Simulation summary

Crystal & Symmetry & Case & Functional & Remark & Result & lab value \\
\hline
Sn2PtS4Se2 & - & P substituting for Se in a sheet, 1 in 6 & HSE06 hybrid DFT & doubtful & computed maximum bandgap in the neighbourhood of the Fermi energy 1.108 eV & - \\
ScBi$_{2}$FeO$_{6}$ & R3 & - & DFT (PBE) & - & a-axis lattice constant 5.712 Å; lattice parameter c 14.41 Å & - \\
Mg$_{6}$SiSn$_{2}$ & Immm & - & PBEsol+D3 & - & ΔE$_{f}$ -0.18 eV/atom & - \\
PbSn4Se5 & I4/mmm & (100) surface, 8.5 Å film & r2SCAN meta-GGA & - & surface energy 0.19 J/m2 & - \\
ordered MoS$_{0.25}$Te$_{1.75}$ & P3m1 & chlorine-on-tellurium substitution (Cl$_{Te}$) (site 1 of 7), doped with 4.76% chlorine & DFT-LDA & doubtful & net spin magnetization integrated over the cell 0.005 Bohr magnetons; highest spin moment of any atom 0.001 Bohr magnetons & - \\
Ti$_{4}$S$_{4}$TeSe$_{3}$ & - & ultrathin sheet & r2SCAN meta-GGA & doubtful & workfunction 5.41 eV & - \\
CdSnSb$_{2}$ & - & (11$\bar{2}$0)-oriented film, thickness: approx. 7 Å, indexing: ordered cell, substitution: P for outermost Sb & DFT (PBEsol) & - & workfunction 4.76 eV & - \\
AlTaO$_{4}$ (aluminium tantalate) & P2/c & - & DFT (PBEsol) & - & computed maximum bandgap in the neighbourhood of the Fermi energy 3.624 eV; computed energy gap between occupied and unoccupied states 3.624 eV & - \\
Sn$_{2}$Ge$_{6}$SeS$_{7}$ & Cm & - & rev-vdW-DF2 & - & ΔE$_{f}$ -0.42 eV/atom & - \\
ordered Ga$_{0.5}$Al$_{0.5}$As & R3m & (11$\bar{2}$0) face, film 6.0 angstroms in thickness & DFT (PBEsol) & - & surface energy 0.79 J/m2 & - \\
TiGeSi & - & (010)-oriented film, with a thickness of about 9 Å, orientation given in the ordered crystal's own axes & DFT (PBEsol) & - & a-axis lattice constant 4.838 Å; length of lattice vector b 4.838 Å; average nearest-neighbor distance 2.539 Å; distance between the outermost atomic planes 6.694 Å & - \\
Nb4SiCN2 & I4/mmm & - & revPBE & - & average volume per atom 12.7 Å³ per atom & - \\
ThNiIn & P$\bar{6}$2m & platinum-on-nickel substitution (Pt$_{Ni}$) (next to 3 In and 6 Th), doped with 16.7% platinum & rVV10 & - & DOS near E$_{F}$ (about ±0.4 eV) 0.635 states/eV per atom & - \\
MgInAlO$_{4}$ & R3m & (11$\bar{2}$0) face, film 8.2 angstroms in thickness & DFT (PBE) & - & E$_{vac}$ − E$_{VBM}$ 5.84 eV & - \\
β-tin(IV) nitride & P6$_{3}$/m & neutral nitrogen vacancy (V$_{N}$) (site 2 of 2), cell size N$_{atoms}$ = 28 & DFT (PBE) & - & average outward breathing displacement of the defect's nearest neighbours -0.097 Å; maximum host-atom displacement 0.150 Å & - \\
ordered Sb$_{2}$S$_{1.5}$Te$_{1.5}$ & Cm & ultrathin sheet, 1L nanosheet & vdW-DF-C09 & doubtful & EA 4.27 eV & - \\
Ta & - & (110) film, about 14 Å thick, with Fe for the outermost Ta & DFT (PBE) & - & magnetic moment 0.70 Bohr magnetons per atom & - \\
CsTiICl$_{2}$ & P4/mmm & - & SevenNet-l3i5 (machine-learned potential) & - & compression modulus 26 GPa & - \\
Ge$_{2}$P$_{2}$Te & P$\bar{3}$m1 & ultrathin sheet, 2 monolayers & DFT (PBEsol) & - & computed E$_{g}$ 0.00 eV & - \\
TaNbO$_{5}$ & Pmc2$_{1}$ & - & HSE06@PBE & - & computed E$_{g}$ 4.59 eV & - \\
FeSb$_{2}$ (iron diantimonide) & Pnnm & - & DFT (PBE) & - & a-axis lattice constant 5.752 Å; length of lattice vector b 6.508 Å; lattice parameter c 3.313 Å; density ρ 8.017 g cm⁻³; average nearest-neighbor distance 2.576 Å; shortest interatomic distance d$_{min}$ 2.576 Å & a = 5.821, b = 6.51, c = 3.167 Å (marcasite, 20 K, synchrotron powder XRD, on the paper's own axes), density 8.16 g/cm³ (loellingite, 298 K) \\
1T-hafnium(IV) selenide & - & - & PBE+D3(BJ) & - & ΔE$_{f}$ -1.33 eV/atom & - \\
rock-salt lead(II) telluride & - & (001) face, film 12.9 angstroms in thickness & TPSS & doubtful: the k-points may have missed a band edge, or a crossing of bands & computed E$_{g}$^dir 1.236 eV & bulk PbTe (rocksalt, Fm-3m): smallest direct gap 0.32 eV (300 K, direct) \\
B20 CoSi & P213 & (001) surface, 6.6 Å film & optB86b-vdW & - & workfunction 4.69 eV & CoSi (P213): work function 4.87 eV (polycrystal) \\
BiSb$_{3}$SeTe$_{5}$ & Cm & (010) face, film 4.3 angstroms in thickness & HSE06@PBE & - & EA 3.31 eV & - \\
AuCuAl$_{2}$O$_{4}$ & P$\bar{6}$m2 & - & HSE06 hybrid DFT & - & computed maximum bandgap in the neighbourhood of the Fermi energy 2.333 eV; computed energy gap between occupied and unoccupied states 2.333 eV & - \\
Cu2GaAlO4 & P-3m1 & (11-20) surface, 4.4 Å film & DFT (PBEsol) & - & E$_{vac}$ − E$_{VBM}$ 4.71 eV & - \\
Fe & - & (111) film, about 8 Å thick, with Mn for the outermost Fe & PW91 & - & DOS near E$_{F}$ (about ±0.2 eV) 1.384 states/eV per atom; electron spin polarization in an energy window around E$_{F}$ -11.45 %; highest spin moment of any atom 3.755 Bohr magnetons & - \\
CoPt$_{2}$Ni$_{2}$ & Imm2 & (010) face, film 7.2 angstroms in thickness & r2SCAN meta-GGA & - & DOS near E$_{F}$ (about ±0.2 eV) 0.956 states/eV per atom; electron spin polarization in an energy window around E$_{F}$ -67.54 %; highest spin moment of any atom 2.143 Bohr magnetons & - \\
Cd$_{2}$Hg$_{4}$S$_{3}$Te$_{3}$ & P3m1 & - & DFT (PBEsol) & - & a-axis lattice constant 4.370 Å; lattice parameter c 21.48 Å & - \\
Hf2ZrS6 & C2/m & - & PBE+D3(BJ) & - & orientationally averaged effective hole mass (harmonic average) 0.647 m_0; polycrystalline shear modulus in the Voigt-Reuss-Hill approximation 28.10 GPa; Hill Young's modulus E$_{H}$ 68.06 GPa & - \\
HfZrPt2Se8 & - & sheet & DFT (PBE) & - & EA 4.62 eV & - \\